[r²SCAN] orthorhombic O3TiY: lattice constant a = 5.708 Å, lattice constant b = 7.597 Å, lattice constant c = 5.306 Å; vs experiment: a = 5.672 Å (295 K, X-ray diffraction, on the paper's own axes)
[rev-vdW-DF2] CNb2Se2 in No. 166, two-dimensional structure, N = 2 layers (remark: doubtful: the differences between the cells may be largely numerical noise or rounding): work function = 5.14 eV